DFT results

| Compound | Space group | System | Functional | Remark | Result | experiment |
|---|---|---|---|---|---|---|
| Na2TlPO4 | #121 | - | AM05 | - | mean atomic volume 14.8 Å³/atom | - |
| CdI2-type HfS2 | - | - | LDA | - | mean atomic volume 20.9 Å³/atom | - |
| RhCu2In | #123 | uniaxial ε_[001] = +2.4%, ε⊥ = 0 | LDA | - | theoretical bandgap energy 0.00 eV | - |
| CaO | #194 | - | r²SCAN | - | mean atomic volume 13.7 Å³/atom | CaO (Fm-3m): volume 13.94 Å³/atom (298 K, diffraction) |
| Hg3CdSe2Te2 | #160 | - | PBEsol | - | mean atomic volume 31.5 Å³/atom | - |
| SiH3Cl | Pmn21 | - | HSE06+D3 | - | lowest optical phonon frequency at Γ (imaginary shown as negative) 55.77 1/cm | - |
| La2AuZn | #6 | - | MACE-MPA-0 (machine-learned potential) | doubtful | formation energy per atom -0.55 eV/atom | - |
| Be3Hg2ZnSe6 | P3m1 | - | HSE06 | - | mean atomic volume 21.9 Å³/atom | - |